At the HISS level, Li substituting for Bi in Bi4Si3O12 (I-43d) (1 in 8) (remark: doubtful) shows a computed largest eigenvalue gap in the neighborhood of the Fermi level of 2.942 eV. In experiments on undoped Bi4Si3O12 (I-43d), the optical gap is 4.35 eV (single crystal, transmission cut-off wavelength).
According to r2SCAN+D4, Lu3AlO6 (R-3) has a computed largest eigenvalue gap in the neighborhood of the Fermi level of 4.989 eV and a computed occupied-unoccupied gap of 4.989 eV.
At the PBEsol0 level, the neutral point defect S_Mo (next to 2 S and 4 Se) in WMo3S3Se5 (Cm) (cell size N_atoms = 24) (remark: doubtful) shows a computed largest eigenvalue gap in the neighborhood of the Fermi level of 0.990 eV and a computed occupied-unoccupied gap of 0.990 eV.
At the HSE06 level, the point defect Re_V in scheelite-type ScVO4 (I41/a) (1 of 8 replaced) shows a computed largest eigenvalue gap in the neighborhood of the Fermi level of 1.740 eV, a computed occupied-unoccupied gap of 1.418 eV, a net spin magnetisation per cell of 2 μB and a largest atomic spin magnetic moment of 0.957 μB. In experiments on undoped ScVO4 (I41/amd), the optical gap is 3.49 eV (77 K, lowest band of the luminescence excitation spectrum).
At the HSE06 level, the neutral point defect Li_i in HfSiC2 (P-4m2) (cell size N_atoms = 32) shows a computed largest eigenvalue gap in the neighborhood of the Fermi level of 0.538 eV and a computed occupied-unoccupied gap of 0.000 eV.
At the r2SCANh+SOC level, Fr2Pd3Te4 (Fmmm) shows a computed largest eigenvalue gap in the neighborhood of the Fermi level of 1.341 eV and a computed occupied-unoccupied gap of 1.341 eV.
At the HSE06 level, the point defect Rb_Sr in SrAl4O7 (C2/c) (1 of 4 replaced) shows a computed largest eigenvalue gap in the neighborhood of the Fermi level of 3.992 eV, a computed occupied-unoccupied gap of 1.884 eV, a net spin magnetisation per cell of 1 μB and a largest atomic spin magnetic moment of 0.583 μB. Experiment gives SrAl4O7 (C2/c) an optical gap of 5.11 eV (powder, doped with 15% Dy3+, combustion synthesis, UV absorption).
According to HSE06, Cd substituting for Mn in Cs2MnF5 (P4/mmm) (1 in 4) (remark: not the ground state; doubtful: the result may owe much to the strain of another method's geometry) has a computed largest eigenvalue gap in the neighborhood of the Fermi level of 1.644 eV and a computed occupied-unoccupied gap of 1.644 eV.
At the r2SCANh level, the point defect Ba_Cs in Cs2ZnPo2 (C2/c) (1 of 12 replaced) shows a computed largest eigenvalue gap in the neighborhood of the Fermi level of 1.701 eV and a computed occupied-unoccupied gap of 0.000 eV.
According to r²SCAN, ilmenite-type CaSnO3 has a computed largest eigenvalue gap in the neighborhood of the Fermi level of 3.790 eV and a computed occupied-unoccupied gap of 3.790 eV. As measured, it has a band gap of 4.4 eV (powder, optical absorption).
According to HSE06, RbNaPtAs2 (Cmcm) has a computed largest eigenvalue gap in the neighborhood of the Fermi level of 1.247 eV and a computed occupied-unoccupied gap of 1.247 eV.
According to r²SCAN, the point defect K_Sr (next to 1 Br, 2 Cl and 3 P) in Sr4P2ClBr (P2/m) (1 of 16 replaced) has a computed largest eigenvalue gap in the neighborhood of the Fermi level of 1.473 eV and a computed occupied-unoccupied gap of 0.080 eV.
According to r²SCAN, the point defect Cl_O (site 3 of 4) in Bi2GeO5 (Cm) (1 of 20 replaced) has a computed largest eigenvalue gap in the neighborhood of the Fermi level of 2.257 eV and a computed occupied-unoccupied gap of 0.000 eV. Experiment gives Bi2GeO5 (orthorhombic, Cmc21) an optical gap of 3.35 eV (powder, nanostructure, from absorption edge near 370 nm, nanosheet microflowers, UV-vis diffuse reflectance).
According to HSE06, Na substituting for Li in LiInP2O7 (P21) (1 in 6) has a computed largest eigenvalue gap in the neighborhood of the Fermi level of 6.132 eV and a computed occupied-unoccupied gap of 6.132 eV.
According to HSE06, the point defect In_Ni (6-fold site) in La2Ni2O5 (C2/c) (1 of 8 replaced) (remark: doubtful) has a computed largest eigenvalue gap in the neighborhood of the Fermi level of 1.188 eV, a computed occupied-unoccupied gap of 1.188 eV, a net spin magnetisation per cell of 5 μB and a largest atomic spin magnetic moment of 1.694 μB.
According to mTASK, the neutral point defect Vac_Ba in BaAuSbTe3 (P21/m) (cell size N_atoms = 24) has a computed largest eigenvalue gap in the neighborhood of the Fermi level of 0.540 eV and a computed occupied-unoccupied gap of 0.000 eV.
According to HSE06, Rb-site K (8-fold site) in Rb4CdCl6 (rubidium cadmium chloride) (R-3c) (1 in every 16 substituted) has a computed largest eigenvalue gap in the neighborhood of the Fermi level of 5.332 eV and a computed occupied-unoccupied gap of 5.332 eV.
At the HSE06 level, a neutral K interstitial in Rb4KF5 (Immm) (30-atom cell) shows a computed largest eigenvalue gap in the neighborhood of the Fermi level of 7.420 eV and a computed occupied-unoccupied gap of 0.000 eV.
According to HSE06, Ga3Al2B3P8 (P222) has a computed largest eigenvalue gap in the neighborhood of the Fermi level of 1.534 eV and a computed occupied-unoccupied gap of 1.534 eV.
At the HSE06 level, the point defect P_Se (site 2 of 2) in Ba5SSe4 (Immm) (1 of 20 replaced) (remark: doubtful) shows a computed largest eigenvalue gap in the neighborhood of the Fermi level of 1.317 eV.
At the PBEsol level, the point defect Li_Na in KNaRu2O6 (C2/c) (doped with 25% lithium) (remark: not the ground state; doubtful) shows a computed largest eigenvalue gap in the neighborhood of the Fermi level of 0.327 eV.
According to MN12-SX, the neutral point defect Ga_B in Ga3BNP3 (Amm2) (cell size N_atoms = 48) has a computed largest eigenvalue gap in the neighborhood of the Fermi level of 0.509 eV and a computed occupied-unoccupied gap of 0.509 eV.
According to HSE06, a neutral S vacancy in Na2SO3 (P-3) (36-atom cell) has a computed largest eigenvalue gap in the neighborhood of the Fermi level of 2.946 eV, a computed occupied-unoccupied gap of 0.000 eV, a net spin magnetisation per cell of 4 μB and a largest atomic spin magnetic moment of 1.247 μB.
According to PBEsol, the point defect Be_Zn in Ag2ZnSiO4 (Pc) (1 of 4 replaced) has a computed largest eigenvalue gap in the neighborhood of the Fermi level of 0.565 eV and a computed occupied-unoccupied gap of 0.565 eV.
At the HSE12 level, the point defect In_Pb in Tl2Pb2Se3 (P-1) (1 of 8 replaced) shows a computed largest eigenvalue gap in the neighborhood of the Fermi level of 0.292 eV, a computed occupied-unoccupied gap of 0.060 eV and a largest atomic spin magnetic moment of 0.191 μB.
According to PBEsol, O substituting for S in In2S2Te (I41md) (1 in 12) has a computed largest eigenvalue gap in the neighborhood of the Fermi level of 1.440 eV and a computed occupied-unoccupied gap of 1.440 eV.
At the MGGAC level, corundum-type In2S3 shows a computed largest eigenvalue gap in the neighborhood of the Fermi level of 1.807 eV and a computed occupied-unoccupied gap of 1.807 eV. Measurements on In2S3 (β, I41/amd) find a band gap of 2.0 eV.
According to PBEsol+D3(BJ), a neutral Cl-on-Br antisite in BrCl (Cmcm) (32-atom cell) has a computed largest eigenvalue gap in the neighborhood of the Fermi level of 1.629 eV and a computed occupied-unoccupied gap of 1.629 eV.
At the EV93 level, the point defect Lu_Sr in double perovskite Sr2CaWO6 (P21/c) (1 of 8 replaced) shows a computed largest eigenvalue gap in the neighborhood of the Fermi level of 3.548 eV and a computed occupied-unoccupied gap of 0.000 eV. Experimentally, undoped Sr2CaWO6 (P21/c) has a band gap of 3.6 eV (powder, diffuse reflectance).
At the PBEsol level, Cr substituting for Ta in Ta2O5 (Pmmn) (6.25% Cr) shows a computed largest eigenvalue gap in the neighborhood of the Fermi level of 0.854 eV and a computed occupied-unoccupied gap of 0.854 eV. In experiments on undoped Ta2O5 (phase not stated), the band gap is 4.0 eV (approximate).
At the AM05 level, Cs2ZrBr5I (I4mm) shows a computed largest eigenvalue gap in the neighborhood of the Fermi level of 2.281 eV and a computed occupied-unoccupied gap of 2.281 eV.
At the r²SCAN level, Ag2VAsO6 (P-1) shows a computed largest eigenvalue gap in the neighborhood of the Fermi level of 1.697 eV and a computed occupied-unoccupied gap of 1.697 eV.